HSE06 predicts that monoclinic Hf$_8$AgLaCa$_2$Ba$_4$O$_{24}$ (Pm) has a calculated band gap of 5.47 eV.
r2SCAN+rVV10 predicts that orthorhombic Co$_5$V$_3$TiScLi$_3$Ge$_5$ (Imm2) has a calculated band gap of 0.00 eV.
r²SCAN predicts that orthorhombic Ta$_2$NdO$_6$ (Pmma) (remark: 4f levels left out) has a calculated band gap of 0.00 eV.
GW (G₀W₀@r2SCAN) predicts that Be2AlVO6 (P-1) has a calculated band gap of 3.47 eV.
HSE06 gives Na2SrS2 (P-3m1) a calculated band gap of 3.95 eV.
HSE06 gives AlZrO2N (P63/mmc) a calculated band gap of 3.57 eV.
HSE06+D3 predicts that trigonal SeS$_2$ (P$\bar{3}$m1) has a calculated band gap of 1.05 eV.
HSE06 predicts that monoclinic AlLaSr$_2$O$_5$ (P2$_1$/c) has a calculated band gap of 5.75 eV.
r2SCAN+U predicts that monoclinic CrCaP$_2$O$_7$ (Cc) has a calculated band gap of 2.28 eV.
r²SCAN gives orthorhombic TcLaO$_5$ (Cmcm) a calculated band gap of 1.97 eV.
HSE06 gives tetragonal BeCdSe$_2$ (I$\bar{4}$2d) a calculated band gap of 2.78 eV.
r2SCAN+rVV10 gives Sn4Bi3 (I-43d) a calculated band gap of 0.00 eV.
HSE06 predicts that rhombohedral OsSm$_6$O$_{12}$ (R$\bar{3}$) (remark: 4f levels left out) has a calculated band gap of 1.41 eV.
HSE06 gives cubic MnMg$_6$S$_8$ (Fm$\bar{3}$m) a calculated band gap of 1.34 eV.
r²SCAN predicts that Li4CaGe4 (Cmmm) (no spin) has a calculated band gap of 0.00 eV.
HSE06 gives trigonal InZn$_2$PS$_2$ (P3m1) a calculated band gap of 1.73 eV.
r2SCANh gives rhombohedral TiHgO$_3$ (R3c) a calculated band gap of 2.65 eV.
r²SCAN gives rhombohedral Tc$_3$H (R$\bar{3}$c) a calculated band gap of 0.00 eV.
As measured, VH0.5 (alloy) has a band gap of 0 eV (a metal, no gap). GGA-PBEsol predicts that orthorhombic V$_2$H (C222) has a calculated band gap of 0.00 eV.
HSE06 gives rhombohedral AlInZn$_3$O$_6$ (R3m) a calculated band gap of 3.11 eV.
HSE06 predicts that orthorhombic AlKSb$_4$ (Pnma) has a calculated band gap of 0.71 eV.
G0W0 with spin-orbit coupling predicts that CdZnTe2 (I-42d) has a calculated band gap of 1.83 eV.
In the lab, Al0.5In0.5P (alloy, F-43m) shows a smallest direct gap of 2.69 eV (film, 5 K). HSE06 gives tetragonal AlInP$_2$ (I$\bar{4}$2d) a calculated band gap of 2.34 eV.
HSE06 gives orthorhombic Co$_2$CuP$_2$N$_5$ (Cmc2$_1$) a calculated band gap of 3.14 eV.
HSE06 gives tetragonal ThZn$_3$Ag$_2$Te$_2$O$_{12}$ (I4$_1$/acd) a calculated band gap of 2.39 eV.
HSE06 gives cubic Na$_8$LiC$_3$N$_{15}$ (Pm$\bar{3}$m) a calculated band gap of 4.17 eV.
HSE06 predicts that cubic Ta$_4$K$_3$RbO$_{12}$ (Im$\bar{3}$m) has a calculated band gap of 3.66 eV.
G0W0 with spin-orbit coupling predicts that trigonal In$_8$SbP$_7$ (P3m1) has a calculated band gap of 1.00 eV.
In experiments on Lu2O3 (Ia-3), the band gap is 5.5 eV (optical edge). r²SCAN predicts that Lu2O3 (Ia-3) (no spin) has a calculated band gap of 4.09 eV.
r²SCAN predicts that hexagonal W$_3$V$_2$Si$_3$C (P6$_3$/mcm) has a calculated band gap of 0.00 eV.
r2SCANh gives orthorhombic W$_3$Tm$_2$O$_{12}$ (Pba2) (remark: 4f levels left out) a calculated band gap of 5.56 eV.
DD-RSH-CAM with spin-orbit coupling gives rhombohedral TiZrPb$_2$O$_6$ (R3m) a calculated band gap of 4.12 eV.